Simulation summary

## HfO6TaV2 in R3, rhombohedral, at 5 GPa
DFT (r2SCAN) results
volume per atom: 11.1 Å³/atom

## C10H10O4S2 in P-1, triclinic, at 8 GPa
HSE06+D3 results
volume per atom: 7.8 Å³/atom
measured: C10H10O4S2 (P-1) at ambient pressure: volume = 10.29 Å³/atom (296 K, diffraction)

## Bi2TeZn in R3m, rhombohedral
rev-vdW-DF2 results
volume per atom: 34.1 Å³/atom

## AuGaHg2Te4 in I-42m, tetragonal
DFT (r2SCAN) results
volume per atom: 32.7 Å³/atom

## Cu2Sn2Y in P4/nmm, tetragonal, +1% biaxial strain in the (001) plane
hybrid DFT (HSE06) results
volume per atom: 20.7 Å³/atom

## AgAl2Au4Cu in R-3m, rhombohedral
EAM (force field) results
volume per atom: 16.6 Å³/atom

## C5H12Cl2N4OZn in P-1, triclinic
HSE06+D3(BJ) results
volume per atom: 10.6 Å³/atom
measured: volume = 11.14 Å³/atom (100 K, diffraction)

## Al4N2PSb in R3m, rhombohedral
r²SCAN+rVV10 results
volume per atom: 16.3 Å³/atom

## BaFeLa2S5 in I4/mcm, tetragonal, spins alternating (101) planes
DFT (PBEsol) results
volume per atom: 22.8 Å³/atom

## Cu2HgGa2S5 in Cm
DFT (r2SCAN) results
volume per atom: 19.9 Å³/atom

## CoGaRuTa in F-43m, cubic, -2% biaxial strain in the (111) plane
DFT (PBEsol) results
volume per atom: 13.4 Å³/atom

## GeMn6Zn in P-6m2, hexagonal
PET-OMat-S (machine-learned potential) results
volume per atom: 12.0 Å³/atom

## In6SiSr2 in P-3m1, trigonal
DFT-LDA results
volume per atom: 25.4 Å³/atom

## BaIrPtO6 in P312
MACE-MPA-0 (machine-learned potential) results
volume per atom: 15.9 Å³/atom

## Ag4Mg8Pd2SiSn in C2/m, monoclinic, at 9 GPa
PET-MAD-S 1.6 (machine-learned potential) results
volume per atom: 16.1 Å³/atom

## Cd4HgTe6Zn in P3m1, trigonal, +1% uniaxial strain along [0001]
DFT (r2SCAN) results
volume per atom: 34.4 Å³/atom

## silver tantalate in C2/m, monoclinic
PET-OMAD-S+D3(BJ) (machine-learned potential) results
volume per atom: 12.6 Å³/atom
measured: AgTaO3 (R3c): volume = 12.10 Å³/atom (diffraction)

## CsScMgF6 in P312
DFT (r2SCAN) results
volume per atom: 18.3 Å³/atom

## Cd5S6SeZn2 in R3m, rhombohedral, -3% uniaxial strain along [0001]
PET-OMAD-S (machine-learned potential) results
volume per atom: 23.3 Å³/atom

## triiron boride in I-42m, tetragonal, +3% biaxial strain in the (001) plane
PET-OMat-S (machine-learned potential) results
volume per atom: 10.0 Å³/atom

## AgCo6Ni in P4/mmm, tetragonal, at 9 GPa
EAM (force field) results
volume per atom: 11.4 Å³/atom

## KLiNb2O6 in Amm2, orthorhombic
DFT (r2SCAN) results
volume per atom: 12.7 Å³/atom

## KS2ScSe2Si in P21, monoclinic
hybrid DFT (HSE06) results
volume per atom: 25.2 Å³/atom

## F6TlU in R-3, rhombohedral
PBEsol+U results
volume per atom: 17.4 Å³/atom